{"formula": "AlNbO4", "sg": "Cmmm", "xc": "HSE06", "computed band gap [eV]": 3.05}
{"formula": "TiC", "sg": "P-6m2", "xc": "HSE06", "remark": "without LO-TO splitting", "highest zone-center phonon [cm-1]": 407}
{"formula": "ScRuGa", "sg": "Imma", "xc": "PET-OMat-S (machine-learned potential)", "volume [Å³/atom]": 16.8}
{"formula": "PtTeBr2", "sg": "P2_1/m", "xc": "rVV10", "volume [Å³/atom]": 29.3}
{"formula": "CsRbCa2Sb2", "sg": "P4mm", "xc": "PBEsol", "remark": "doubtful", "electron effective mass [m_e]": 0.59}
{"formula": "RhNiAg4", "sg": "Pmmm", "xc": "SevenNet-0 (machine-learned potential)", "remark": "without LO-TO splitting", "highest zone-center phonon [cm-1]": 192}
{"formula": "GdYMn2Fe2Si4", "sg": "C222", "xc": "HSE06", "remark": "doubtful", "energy of mixing from YMnFeSi2 and GdMnFeSi2 in the I-4m2 structure [meV/atom]": 0.415}
{"formula": "HfAl2", "sg": "P6/mmm", "xc": "HSE06", "remark": "doubtful: it includes the strain energy of another functional's geometry", "formation energy [eV/atom]": -0.37}
{"formula": "MoGeO2", "sg": "R-3m", "case": "-3% strain applied along the [11-20] axis", "xc": "r²SCAN", "density of states within about 0.2 eV of the Fermi level [states/eV per atom]": 0.329, "mean Fermi velocity [10⁵ m/s]": 6.358, "uniaxial stress, positive in tension [GPa]": -7.101}
{"formula": "BaCaSe2", "sg": "R-3m", "case": "on the lattice of BaCaTe2", "xc": "r2SCANh", "computed band gap [eV]": 3.15}
{"formula": "FeCo4Mn", "sg": "P3m1", "xc": "PBEsol", "formation energy [eV/atom]": 0.03}
{"formula": "Sr5MgN2Sb2", "sg": "I4/mmm", "xc": "LDA", "remark": "doubtful: the cell and its end members may not have kept one structure", "energy of mixing from Sr3NSb and Mg3NSb in the Pm-3m structure [meV/atom]": 3.445}
{"formula": "MgBi2O6", "sg": "C2/m", "xc": "HSE06", "remark": "doubtful", "hole mass (harmonic mean over directions) [m_e]": 3.069}
{"formula": "Sr3NF3", "sg": "P2_1/m", "case": "fixed Ba3NF3 cell", "xc": "PBEsol", "lowest optical phonon at the zone centre (negative if imaginary) [cm⁻¹]": -51.18}
{"formula": "CdZnSn2As4", "sg": "I-4", "xc": "rSCAN", "remark": "doubtful: it includes the strain energy of another functional's geometry", "formation energy [eV/atom]": -0.23}
{"formula": "NiGe", "sg": "P4/nmm", "case": "-4.5% biaxial strain in the (110) plane, other dimensions held", "xc": "rVV10", "remark": "without LO-TO splitting", "highest zone-center phonon [cm-1]": 339}
{"formula": "ZrTiRh", "sg": "P4/nmm", "xc": "r²SCAN", "remark": "without LO-TO splitting", "highest zone-center phonon [cm-1]": 300}
{"formula": "Hf2ZrS5Se", "sg": "Cm", "xc": "HSEsol", "computed band gap [eV]": 1.57}
{"formula": "Ag2CdGeTeSe3", "sg": "Cm", "xc": "r²SCAN", "density [g/cm³]": 5.720, "mean distance to the nearest neighbour [Å]": 2.514, "lattice constant a [Å]": 8.575, "lattice constant b [Å]": 8.418, "lattice constant c [Å]": 7.448, "β of the conventional cell [°]": 124.3}
{"formula": "SrCaZnTeO6", "sg": "Cm", "xc": "HSEsol+SOC", "elastic Debye temperature [K]": 371.9}
{"formula": "SrSc2S4", "sg": "I422", "xc": "RS-DDH", "computed band gap [eV]": 3.17}
{"formula": "AlB2-type TaB2", "sg": "P6/mmm", "case": "-1% strain applied along the [11-20] axis", "xc": "PBEsol", "volume [Å³/atom]": 9.0, "lab value": "unstrained TaB2 (P6/mmm): volume = 8.90 Å³/atom (diffraction)"}
{"formula": "TmBi2O4Br", "sg": "P4/mmm", "case": "(001)-plane biaxial strain: -1.5%", "xc": "PBEsol", "density of states within about 0.2 eV of the Fermi level [states/eV per atom]": 0.765, "spin polarisation near the Fermi level [%]": -100, "largest spin moment on one atom [μB]": 1.797, "energy relative to the unstrained cell [meV/atom]": 5.762, "mean in-plane stress, positive in tension [GPa]": -3.630}
{"formula": "NbV2RuN4", "sg": "P3m1", "xc": "PET-MAD-S 1.6 (machine-learned potential)", "elastic constant C44 [GPa]": 217.0, "Poisson's ratio (Hill average)": 0.253, "longitudinal speed of sound in a polycrystal [km/s]": 8.364, "transverse speed of sound in a polycrystal [km/s]": 4.812, "elastic Debye temperature [K]": 752.6}
{"formula": "Al2Si2O7", "sg": "C2/m", "xc": "r2SCAN-L", "volume [Å³/atom]": 9.8}
{"formula": "TaAgCo4", "sg": "F-43m", "xc": "r²SCAN", "magnetic moment [μB/atom]": 0.97}
{"formula": "Ga2CO", "sg": "I-42d", "xc": "vdW-DF3-opt1", "hole mass (harmonic mean over directions) [m_e]": 0.906}
{"formula": "Be4Zn3CdSe8", "sg": "P1", "xc": "OFR2", "electron effective mass [m_e]": 0.19}
{"formula": "Cs2Ag2HfSe2S2", "sg": "C2", "xc": "MACE-MPA-0 (machine-learned potential)", "transverse speed of sound in a polycrystal [km/s]": 1.543, "elastic Debye temperature [K]": 160.9}
{"formula": "Ru2PtPd", "sg": "P4/mmm", "xc": "SevenNet-0 (machine-learned potential)", "lowest optical phonon at the zone centre (negative if imaginary) [cm⁻¹]": -176.3}
{"formula": "Ga6P5Sb", "sg": "P3m1", "xc": "r²SCAN", "lowest optical phonon at the zone centre (negative if imaginary) [cm⁻¹]": 39.48, "mean lattice thermal conductivity at 300 K [W/(m K)]": 31.57, "lattice thermal conductivity across the c axis at 300 K [W/(m K)]": 39.42, "mean lattice thermal conductivity at 300 K with a single isotope of each element [W/(m K)]": 32.94}
{"formula": "zinc-blende BeSe", "sg": "F-43m", "xc": "r²SCAN", "volume [Å³/atom]": 17.2}